Simulation summary

We ran HISS on the (010) surface of Pd₅Sn (Cmmm) (11.4 Å thick layer) and found that its D(E) averaged from about 0.2 eV below to about 0.2 eV above E_F is 0.362 states/eV per atom. When Li substituting for Cu in CuFeCoGe2 (Pmma) (12.5% Li) is calculated with r²SCAN, the cell length a is 4.904 Å, the b lattice parameter is 3.877 Å, the unit-cell parameter c is 6.593 Å, the average of the 12 shortest interatomic distances from the doping site is 2.587 Å and the ΔV/V (per-atom volumes) is -0.055 %. We ran HSE06 on Ba₈Ag₂AsP (C2/m) (remark: doubtful: it includes the strain energy of another functional's geometry) and found that its Ba₄AgP–Ba₄AgAs mixing energy (P2/m endmembers as reference) is 0.196 meV per atom. We ran PBEsol on Zr(Y) in Mg₅La₂Y (C2/m) (substitution level 1/4) and found that its D(E) averaged from about 0.4 eV below to about 0.4 eV above E_F is 0.859 states/eV per atom. When the (100) surface of Ba₄LaO₅ (I4) (12.8 Å thick layer) is calculated with PBEsol, the E_vac − E_F is 2.34 eV. When a neutral Si vacancy (10-fold site) in Mo2RuNiSi2 (R3m) (24-atom cell) is calculated with HSE12s, the D(E) averaged from about 0.4 eV below to about 0.4 eV above E_F is 0.377 states/eV per atom, the degree of spin polarisation around E_F is 58.65 %, the total spin moment m_s of the cell is 3.984 Bohr magnetons and the highest spin moment of any atom is 1.144 Bohr magnetons. In the lab, CeNbO4 (C2/c) shows a volume of 13.52 Å³/atom (diffraction). When tetragonal CeNbO₄ is calculated with PBEsol, the average volume per atom is 13.2 Å³ per atom. We ran PBEsol on Pb2SiGe7 (Imm2) and found that its average volume per atom is 25.6 Å³ per atom. When the (110) surface of NiCuZnAl (F-43m) (8.2 Å film) is calculated with PBEsol, the surface energy per unit area is 1.57 J/m2. We ran PBEsol on neutral Siᵢ in LaZnSi (P6₃/mmc) (36 atoms per supercell) and found that its D(E) averaged from about 0.4 eV below to about 0.4 eV above E_F is 0.501 states/eV per atom. We ran HSE06 on the (110) surface of Zr5C2N3 (I4/mmm) (6.9 Å film) (remark: doubtful) and found that its E_vac − E_F is 2.63 eV. When As(Si) (site 1 of 3) in NbTi₅Si₆ (Immm) (substitution level 1/12) is calculated with PBEsol, the D(E) averaged from about 0.4 eV below to about 0.4 eV above E_F is 0.608 states/eV per atom. We ran LDA on VP₄ (C2/c) (remark: doubtful: it includes the strain energy of another functional's geometry) and found that its E_f is -0.44 eV/atom. We ran r²SCAN on the (101̄0) surface of BaSr (P3̄m1) (3.7 Å thick layer) and found that its E_vac − E_F is 2.41 eV. When neutral Gaᵢ in In₂GaAl₃Sb₆ (P3m1) (36-atom supercell, referenced to the pure elements) is calculated with HSE06 (remark: doubtful: it includes the strain energy of another functional's geometry), the defect formation energy is 2.16 eV. We ran MVS on the (100) surface of Ca₂MoN₃ (P1̄) (9.8 Å thick layer) and found that its ionization potential is 2.50 eV. We ran CAM-B3LYP on neutral Oᵢ in Y₆RuI₁₀ (P1̄) (34 atoms per supercell) and found that its calculated energy of the lowest unoccupied state relative to the highest occupied state is 3.164 eV, its total spin moment m_s of the cell is 0.000 Bohr magnetons and its highest spin moment of any atom is 0.230 Bohr magnetons. We ran HSE06 on the (112̄0) surface of Hf₃O (P6₃22) (11.0 Å thick layer) and found that its calculated E_gap is 0.00 eV. When the (101) surface of Y₃Ge₂ (P4/mbm) (3.7 Å thick layer) is calculated with r2SCAN+SOC (remark: doubtful: it includes the strain energy of another functional's geometry), the surface energy per unit area is 1.44 J/m2. When the (112̄0) surface of AgAuAl₂O₄ (P6̄m2) (7.2 Å thick layer) is calculated with HSE06, the EA is 3.19 eV. When CsRbH₂Br₃Cl (C2) is calculated with HSE06, the crystal density is 3.095 g/cm3, the mean nearest-neighbour distance is 2.138 Å, the cell length a is 9.106 Å, the b lattice parameter is 10.84 Å, the unit-cell parameter c is 6.993 Å and the cell angle beta (conventional cell) is 129.6 degrees. When neutral Zr(Na) in NaAu₃ZrTe₄ (P4̄3m) (36 atoms per supercell) is calculated with AM05 (remark: doubtful: the moment doesn't fit the electron count, so bands are partly filled on this k-mesh), the total spin moment m_s of the cell is 1.247 Bohr magnetons and the highest spin moment of any atom is 0.575 Bohr magnetons. We ran r²SCAN on Cu₂SnSSe₂ (Cmc2₁) and found that its average volume per atom is 22.2 Å³ per atom. We ran r²SCAN on MnFe₃B₄ (Pc) and found that its net magnetic moment μ is 0.88 μ_B/atom.